* disulfur difluoride (S₂F₂) [C2]: r²SCAN+D4 average volume per atom 22.4 Å³ per atom
* Hf₄In₃ [P6/mmm]: PBEsol, Reuss's bound at 300 K bulk modulus in the Reuss approximation at room temperature calculated with the PBEsol functional 110 GPa
* RbAlF4 [Cmcm]: r²SCAN+rVV10 average volume per atom 14.6 Å³ per atom; vs experiment: RbAlF4 (P4/mbm): volume 13.75 Å³/atom (diffraction)
* cubic aluminum fluoride: r²SCAN+rVV10 volumetric mass density 3.02 g/cc, cohesive energy (E_coh) 5.49 eV per atom; vs experiment: AlF3 (R-3c): density 3.197 g/cm³ (293 K), cohesive energy 2067.5 kJ/mol (298.15 K, enthalpy of atomisation at 298 K)
* D019 WCo₃ [P6₃/mmc]: r²SCAN volumetric mass density 13.02 g/cc, decomposition energy (negative if stable) 88 meV/atom, cohesive energy (E_coh) 5.45 eV per atom, DOS at E_F 0.67 per eV per atom
* CuPN2 [I-42d]: r²SCAN+rVV10 average volume per atom 9.5 Å³ per atom
* BaBeTiO₄ [Cm]: r²SCAN volumetric mass density 4.02 g/cc, decomposition energy (negative if stable) 72 meV/atom, cohesive energy (E_coh) 6.34 eV per atom
* Cs2InIO6 [R-3m]: r²SCAN+rVV10 calculated VBM–CBM gap 0.69 eV
* NaEuTi₂O₆ [Pmc2₁]: r²SCAN maximum atomic magnetic moment μ_max 5.98 μB, μ_0M_s 0.62 T, energy advantage of parallel spin alignment over the best alternative arrangement 0.0 meV per magnetic atom
* GdWNiB₆ [Imm2]: r²SCAN bulk elastic modulus 230 GPa
* YMgCo₂Ni₂ [Imm2]: r²SCAN total magnetic moment per atom 0.57 μB per atom
* CrV₄O₄F₂ [P2/m]: r²SCAN+U volumetric mass density 4.74 g/cc, decomposition energy (negative if stable) 88 meV/atom
* CeNi₄Pb [F-43m]: r²SCAN volumetric mass density 10.71 g/cc, decomposition energy (negative if stable) 90 meV/atom, cohesive energy (E_coh) 4.45 eV per atom, DOS at E_F 0.67 per eV per atom
* KNaCdO₂ [C2/c]: r²SCAN total magnetic moment per atom 0.00 μB per atom
* KGaH₂ [Cmcm]: r²SCAN volumetric mass density 2.56 g/cc, decomposition energy (negative if stable) -49 meV/atom, cohesive energy (E_coh) 2.40 eV per atom
* HfIr2 [Pnma]: r²SCAN formation energy per atom -0.85 eV per atom